## WMoS2Se2 (space group No. 156), biaxially strained by +1.5% in the (0001) plane
PBE0 results
calculated band gap: 1.73 eV
observed: WMoS2Se2 (alloy, P63/mmc): optical gap 1.74 eV (nanostructure, UV-Vis absorbance)